Computed values

According to r2SCAN, intermetallic SmPdZn [P-62m] has an unscreened Drude plasma frequency ħω_p of 3.75 eV, a lowest of the three principal unscreened plasma energies of 3.25 eV, a lowest plasmon frequency of 12.56 eV, a localised surface plasmon Q factor (−ε_1/ε_2) for 633 nm light of 0.37, a fraction of incident sunlight absorbed by an opaque specimen of 38 % and a luminous transmittance T_lum for a 10 nm thin film of 31 %.
At the HSE06 level, β-NiB₄O₇ shows a largest unsigned sphere-projected magnetic moment among nickel sites of 1.72 Bohr magnetons.
According to r2SCAN, intermetallic Ti₂MnPt₉ [P4/mmm] has an absolute value of the spin moment μ_S at the Mn site (SOC included) of 4.21 Bohr magnetons.
Measurements on LaAs2 (Cc) find a volume of 24.90 Å³/atom (295 K, diffraction). At the r2SCAN level, lanthanum arsenide (LaAs₂) [I4₁/amd] shows a cell volume per atom of 24.8 Å3/atom.
According to r2SCAN, Ti2FeIr2CuAl2 [P-4m2] has a Néel temperature T_N of 496 K, a T_MF of 640 K, a Curie-Weiss temperature θ_CW of 182 K, a spin-wave bandwidth of 477 meV and a fastest spin-wave speed of 83 km s⁻¹.
At the r2SCAN level, Ca2Pd3P3 [Immm] shows an ε_2^inter(0.5 eV) of 37, an ε_2^inter(0.75 eV) of 26, an ε_2^inter(1 eV) of 24, an ε_2^inter(1.25 eV) of 16, an ε_2^inter(1.5 eV) of 14 and an ε_2^inter(2 eV) of 11.
At the r2SCAN level, inverse Heusler Mn₂NiGa [F-43m] shows a number of electrons in occupied 4p states per Ga atom of 3.0 and a DOS-weighted average of E − E_F over occupied Ga 4p states of -3.67 eV.
According to HSE06, cesium samarium tin sulfide (CsSmSnS₃) [P2₁/m] (remark: 4f levels left out) has a calculated electronic band gap of 1.76 eV.